Br1 K1 O6 Pd1 [P312] was studied in PBEsol+DMFT, where its theoretical bandgap energy equals 2.67 eV.
Hf1 Li2 N2 [P3̄m1] was studied in HSE, where its theoretical bandgap energy equals 2.99 eV.
Within HSE, Cu1 O6 V2 [P1̄] (uniaxially strained by +0.5% along [001]) is found to have a theoretical bandgap energy of 3.51 eV.
Al2Se5 [I4/m] was studied in HSE, where its theoretical bandgap energy equals 2.38 eV.
B1 Mg3 N3 [P4/mmm] was studied in r²SCAN, where its theoretical bandgap energy equals 0.63 eV.
Within HSE12s, BaGeAs2O8 [C2/m] (-3% biaxial strain in the (001) plane) is found to have a theoretical bandgap energy of 5.71 eV.
ordered W₀.₇₅Mo₀.₂₅Se₂ [P6̄m2] (at the lattice parameters of W₃MoS₈) was studied in MN12-SX, where its theoretical bandgap energy equals 1.19 eV.
As measured, Ni3 Sn4 (C2/m) at ambient pressure has a band gap of 0 eV (metallic, no gap). Ni3 Sn4 [C2/m] (under 15 GPa pressure) was studied in r²SCAN, where its theoretical bandgap energy equals 0.00 eV.
In the lab, O4 Sc1 V1 (I41/amd) shows an optical gap of 3.49 eV (77 K, lowest band of the luminescence excitation spectrum). Within LDA, O4 Sc1 V1 [P2/c] is found to have a theoretical bandgap energy of 1.85 eV.
Within GGA-PBEsol, Ag2 Au2 Sb1 Sn1 [I4mm] (at the lattice parameters of Au₂Cu₂SnSb) is found to have a theoretical bandgap energy of 0.00 eV.
Within HSE, Cu1 In1 [C2/m] is found to have a theoretical bandgap energy of 0.00 eV.
Within HISS+SOC, Ta2ZrN3 [P-62c] is found to have a theoretical bandgap energy of 0.00 eV.
Within GGA-PBEsol, ordered CaS₀.₅Se₀.₅ [P4/mmm] ((001) biaxial strain, ε = +0.75%) is found to have a theoretical bandgap energy of 2.03 eV.
Within HSE, Al2 As1 Bi3 In2 [R3m] is found to have a theoretical bandgap energy of 0.00 eV.
Ag2GeTe2Se [Cmc21] was studied in LDA, where its theoretical bandgap energy equals 0.00 eV.
Be3Cd2Zn2Te7 [R3m] was studied in optB86b-vdW, where its theoretical bandgap energy equals 1.21 eV.
Within HSE03+SOC, P1 Sr1 [P6̄2m] is found to have a theoretical bandgap energy of 0.94 eV.
Within GGA-PBEsol, In1 S1 Ti2 [R3m] is found to have a theoretical bandgap energy of 0.00 eV.
Measurements on Pb1 Te1 (phase not stated) find a band gap of 0.31 eV (298 K, direct, at L point). Within HSE, Pb1 Te1 [P6₃/mmc] is found to have a theoretical bandgap energy of 0.41 eV.
Within r2SCANh+SOC, ordered InP₀.₅As₀.₂₅Sb₀.₂₅ [P3m1] ((0001)-plane biaxial strain: -3%, cell clamped out of plane) is found to have a theoretical bandgap energy of 0.29 eV.
In experiments on S2 Sr1 (C2/c), the band gap is 2.47 eV (nanostructure, diffuse reflectance). Within PBE0-1/3, S2 Sr1 [Immm] is found to have a theoretical bandgap energy of 3.05 eV.
Within DD-RSH-CAM, ZrTeHBr [R3m] is found to have a theoretical bandgap energy of 2.18 eV.
ordered AlTe₀.₇₅S₀.₂₅ [Cm] was studied in HSE06+D3(BJ), where its theoretical bandgap energy equals 1.43 eV.
Within DD-RSH-CAM, In2GaF5 [I4mm] (+1% uniaxial strain along [110]) is found to have a theoretical bandgap energy of 4.55 eV.
Mg2Bi2S4BrCl [Cm] was studied in B3LYP+SOC, where its theoretical bandgap energy equals 2.86 eV.
Hg5Se4Te [R3m] was studied in HISS, where its theoretical bandgap energy equals 0.00 eV.
Al3 Si2 Y3 Zn1 [P6̄2m] was studied in GGA-PBEsol, where its theoretical bandgap energy equals 0.00 eV.
YRuIr [Imma] was studied in LDA, where its theoretical bandgap energy equals 0.00 eV.
Experiment gives Se2 Ti1 (1T, normal state (1x1x1), P-3m1) a band gap of 0.07 eV (300 K, earlier equilibrium experiments). Within GFN1-xTB (tight binding), Se2 Ti1 [P4₂/mnm] (remark: doubtful: it relaxed to a cell whose proportions differ from the given one's by over 8%) is found to have a theoretical bandgap energy of 0.00 eV.
Within GGA-PBEsol, Nb5 S6 Ta1 [P3̄1m] ((0001) biaxial strain, ε = +1%) is found to have a theoretical bandgap energy of 0.00 eV.
Within r²SCAN, BaIrF6 [R-3m] (-0.75% biaxial strain in the (11-20) plane) (remark: doubtful: the cells may be in different spin or electronic states, so their differences needn't come from the stated change) is found to have a theoretical bandgap energy of 0.46 eV.
Within M06-SX, Al3 As2 N1 [I4̄m2] (uniaxially strained by -1.5% along [110]) is found to have a theoretical bandgap energy of 1.05 eV.